CsFeS2 (Immm): theory against experiment

### Density
| source | value | notes |
|---|---|---|
| experiment | 3.64 g/cm³ | X-ray density, X-ray diffraction |
| PBE | 3.52 g/cm³ | calculated |
| r²SCAN | 3.54 g/cm³ | calculated |
| r2SCAN+rVV10 | 3.71 g/cm³ | calculated |

### Volume
| source | value | notes |
|---|---|---|
| experiment | 28.79 Å³/atom | diffraction |
| r2SCAN+rVV10 | 28.33 Å³/atom | calculated |
| SevenNet-0 (machine-learned potential) | 29.48 Å³/atom | calculated |
| PBE | 29.79 Å³/atom | calculated |
| r²SCAN | 29.63 Å³/atom | calculated |
| MACE-MPA-0 (machine-learned potential) | 26.98 Å³/atom | calculated |